{"formula": "NiSiTa", "sg": "F4̄3m, no. 216", "xc": "PBE", "average volume per atom [Å³/atom]": 15.2}
{"formula": "MoCl₃ (molybdenum trichloride)", "case": "two-dimensional crystal, +1.2% in-plane biaxial strain", "xc": "PBEsol", "ionisation energy [eV]": 5.25}
{"formula": "FeNi₃Pd₃Pt", "sg": "P4̄m2, no. 115", "xc": "PET-OMat-S (machine-learned potential)", "remark": "without LO-TO splitting", "maximum zone-center phonon frequency (no LO-TO splitting) [1/cm]": 251}
{"formula": "galena (PbS)", "sg": "Fm-3m", "case": "at 1.5 GPa", "xc": "rSCAN", "remark": "without LO-TO splitting", "maximum zone-center phonon frequency (no LO-TO splitting) [1/cm]": 84, "measured": "PbS (Fm-3m) at ambient pressure: highest zone-centre phonon = 65.04 cm⁻¹ (300 K, zone-centre TO phonon)"}
{"formula": "AgHf₂", "sg": "I4/mmm, no. 139", "case": "with the lattice vectors of Hf₂Cu", "xc": "PBEsol", "average nearest-neighbor distance [angstrom]": 2.852, "mean distance between the silver site and the 12 closest atoms [angstrom]": 2.946}
{"formula": "WMoN2", "sg": "P3m1", "xc": "AM05", "bulk modulus [GPa]": 303}
{"formula": "Mn2SiO4", "sg": "Fd-3m", "xc": "LDA", "remark": "not the ground state; doubtful: it includes the strain energy of another functional's geometry", "formation energy from the elements [eV/atom]": -2.00, "measured": "Mn2SiO4 (Pnma): formation enthalpy = -1730.5 kJ/mol (298 K)"}
{"formula": "O₄SiSn", "sg": "F4̄3m, no. 216", "xc": "HSE06@PBE", "calculated direct band gap [eV]": 4.919}
{"formula": "BN", "case": "sheet, +2% biaxial strain in its plane", "xc": "non-SCC DFTB+LJ (tight binding)", "remark": "without LO-TO splitting", "maximum zone-center phonon frequency (no LO-TO splitting) [1/cm]": 1241}
{"formula": "wurtzite aluminum phosphide", "xc": "PET-OMAD-S+D3(BJ) (machine-learned potential)", "average volume per atom [Å³/atom]": 20.0}
{"formula": "C₂GeSi", "sg": "P6̄m2, no. 187", "case": "-0.75% biaxial strain parallel to (0001)", "xc": "r²SCAN+rVV10", "average volume per atom [Å³/atom]": 15.0}
{"formula": "DyMn3CoB", "sg": "P6/mmm", "xc": "PBE", "average volume per atom [Å³/atom]": 13.2}
{"formula": "Cd₃SeTe₂", "sg": "P3m1, no. 156", "xc": "AM05", "formation energy from the elements [eV/atom]": -0.46}
{"formula": "Ge₃Ni₄Si", "sg": "Pm, no. 6", "case": "+2% [010] uniaxial strain", "xc": "rSCAN", "DOS near EF (about ±0.2 eV) [states/eV per atom]": 0.266}
{"formula": "LiAg2Ge", "sg": "Fm-3m", "xc": "SevenNet-l3i5 (machine-learned potential)", "average volume per atom [Å³/atom]": 16.7, "measured": "volume = 15.82 Å³/atom (diffraction)"}
{"formula": "NiSi₆Ti₂", "sg": "Immm, no. 71", "xc": "MACE-MPA-0 (machine-learned potential)", "bulk modulus [GPa]": 125}
{"formula": "AgPd2AuSn2", "sg": "P3m1", "xc": "MACE-MPA-0 (machine-learned potential)", "lowest optical-branch frequency at the BZ center (negative for an imaginary mode) [1/cm]": 49.75}
{"formula": "cubic perovskite lanthanum aluminate", "case": "+0.8% biaxial strain parallel to (001)", "xc": "CHGNet 0.3.0 (machine-learned potential)", "energy relative to the unstrained structure [meV per atom]": 1.515, "mean biaxial stress (tension positive) [GPa]": 2.656}
{"formula": "BaCs₂I₆Sn", "sg": "P4/m, no. 83", "xc": "PBE", "calculated band gap [eV]": 1.40}
{"formula": "Ge3Si", "sg": "R3m", "xc": "r2SCAN", "formation energy from the elements [eV/atom]": 0.01}
{"formula": "B2 AuMg", "case": "under 5 GPa pressure", "xc": "PET-MAD-S 1.6 (machine-learned potential)", "average volume per atom [Å³/atom]": 16.6, "measured": "AuMg (Pm-3m) at ambient pressure: volume = 17.48 Å³/atom (diffraction)"}
{"formula": "AlGa₄InP₆", "sg": "R3, no. 146", "case": "+2% biaxial strain parallel to (0001)", "xc": "PBEsol", "remark": "doubtful", "static dielectric constant κ": 12.8}
{"formula": "AlIr₂Si₂", "sg": "P3̄m1, no. 164", "xc": "MACE-MPA-0 (machine-learned potential)", "formation energy from the elements [eV/atom]": -0.63}
{"formula": "fluorite-type cobalt disilicide", "xc": "PET-MAD-S 1.6 (machine-learned potential)", "average volume per atom [Å³/atom]": 12.5, "measured": "volume = 12.87 Å³/atom (diffraction)"}
{"formula": "CrO (chromium(II) oxide)", "sg": "P4₂/mmc, no. 131", "case": "+0.8% biaxial strain parallel to (001)", "xc": "PBEsol", "net spin moment [μ_B/atom]": 0.00}
{"formula": "Mo₃S₈W", "sg": "Imm2, no. 44", "case": "+1% biaxial strain parallel to (010)", "xc": "r²SCAN+rVV10", "calculated band gap [eV]": 0.85}
{"formula": "K2CoTiO4", "sg": "Pmm2", "case": "at 4 GPa", "xc": "PBEsol", "calculated band gap [eV]": 0.00}
{"formula": "TaNbSe5", "sg": "I4mm", "case": "at 8 GPa", "xc": "WC", "DOS near EF (about ±0.2 eV) [states/eV per atom]": 0.765}
{"formula": "ILiO₄", "sg": "I4₁/a, no. 88", "xc": "PBEsol", "remark": "doubtful: it includes the strain energy of another functional's geometry", "formation energy from the elements [eV/atom]": -0.69}
{"formula": "calcite-type scandium borate", "case": "+1.2% shear deformation between [0001] and [11̄00]", "xc": "SCAN", "remark": "doubtful", "electron effective mass m* [m_e]": 1.43}
{"formula": "PbCdS2", "sg": "P4/mmm", "case": "at 1.5 GPa", "xc": "SCAN", "DOS near EF (about ±0.2 eV) [states/eV per atom]": 0.102}
{"formula": "CdMg₂O₄Zn", "sg": "R3̄m, no. 166", "xc": "MACE-MPA-0 (machine-learned potential)", "average volume per atom [Å³/atom]": 10.7}